According to Meep, on r²SCAN+U, rhombohedral MoO6V3 [R3] (gap: own, wavelength: 365, period: 100, width: 30, height: 150) has a wire-grid extinction ratio at 365 nm of 6.8 dB and a wire-grid transmittance at 365 nm of 83 %.
As measured, BaBi2O6 (P-31m) has an optical gap of 1.93 eV (diffuse reflectance). At the DD-r²SCANH with spin-orbit coupling level, BaBi2O6 [P-31m] shows a calculated band gap of 3.80 eV.
According to r²SCAN, Reuss's bound at 300 K, monoclinic C7Nb10 [C2/m] has a Reuss bulk modulus at 300 K by r2SCAN of 227.8 GPa.
At the DFT-r2SCAN level, HfZrO [Pmn21] shows a bulk modulus of 174 GPa.
At the r²SCAN+rVV10 level, the orthorhombic BeHg2Te3 (100) surface [Cmc2_1] shows a surface energy of 0.25 J/m2.
At the DFT-HSE06 level, tetragonal HfO4Zn2 [P4_122] shows an electronic permittivity of 3.85, a lowest optical vibration at Γ of 60 cm⁻¹ and a highest vibration at Γ, with the longitudinal shift of 692 cm⁻¹.
At the r²SCAN+rVV10 level, rhombohedral sodium metathioborate [R-3c] shows a calculated least direct gap of 2.76 eV.
According to r²SCAN, from the optical spectrum, rhombohedral Cu15Rh2Sr2 [R-3m] has a plasma energy of the free electrons of 3.47 eV.
According to DFT-PBEsol, chalcopyrite CdSb2Sn has a bulk modulus of 43 GPa.
According to DFT-HSE06, monoclinic Se4SnZr [P2/m] has a volume of 29.1 Å³/atom.
According to DFT-r2SCAN, tetragonal Cu7Ga3Li2 [I4/mmm] has a density of 7.55 g/cm³, an energy above competing phases of 10 meV/atom, a cohesive energy of 3.40 eV/atom and a states at Fermi level of 0.26 per eV per atom.
According to DFT-r2SCAN, the defect chalcopyrite zinc gallium telluride (103) surface has a surface energy of 0.40 J/m2.
At the r²SCAN, for the best-conducting or the mean polarisation level, orthorhombic BaGe2Pd [Pmmn] (remark: above a zero of ε1 at 1.62 eV that is too damped to count) shows an energy of the lowest plasmon for the best-conducting or the mean polarisation of 12.31 eV.
At the r²SCAN, quasi-harmonic to first order level, Sc2Cu17 [R-3m] shows a mean linear thermal expansion at 300 K by r2SCAN of 14.6 10⁻⁶/K, a mean linear thermal expansion from 300 to 1000 K by r2SCAN of 15.3 10⁻⁶/K, a mean Grüneisen parameter at 300 K by r2SCAN of 1.96 and a thermal pressure coefficient at 300 K by r2SCAN of 6.00 MPa/K.
At the DFT-r2SCAN level, the (10-1) surface of Ca3Al3N5 [P-1] shows a semilocal ionisation energy of 3.33 eV and a semilocal electron affinity of 0.15 eV.
At the DFT-r2SCAN level, Tc2Ge [I4/mmm] shows a bulk modulus of 267 GPa.
At the DFT-r2SCAN level, trigonal MgO8RaSi2Sr2 [P-3m1] shows an energy of formation of -3.24 eV/atom.
According to r²SCAN with the gap of HSE06, with independent particles, half-Heusler NiSbY has a film's extinction coefficient k at 193 nm of 2.55, a film's refractive index n at 193 nm of 1.68 and a thickness for an optical density of 3 at 193 nm of 42 nm.
According to r²SCAN, from the Fermi surface, Zr2AlSi2 [P4/mbm] has a mean plasma frequency of 3.78 eV.
At the r²SCAN+rVV10 level, the monoclinic Ag2HgSe2SnTe2 (110) surface [C2] shows a surface energy of 0.34 J/m2.
In experiments on MgO (Fm-3m), the bulk modulus is 160 GPa (NaCl-type cubic, powder, 300 K, synchrotron XRD in diamond-anvil cell). At the DFT-r2SCAN level, cubic magnesium monoxide [Fm-3m] shows a bulk modulus of 167 GPa.
According to DFT-r2SCAN, tetragonal ordered ScCd0.75Zn0.25 [P4/mmm] has an energy of formation of -0.35 eV/atom.
According to DFT-r2SCAN, monoclinic C3Mo2Zr2 [C2/m] has a mean ε2 of the transitions between bands from 800 to 2500 nm of 27.9, a mean absorption of a small sphere in water from 700 to 1350 nm of 5.5 μm² per μm³ and a mean absorption of a small sphere in water from 400 to 700 nm of 12.9 μm² per μm³.
When PbIn2S4 (monoclinic) is measured, the density is 5.5 g/cm³. At the DFT-r2SCAN level, PbIn2S4 [C2/m] (no spin) shows a density of 5.33 g/cm³.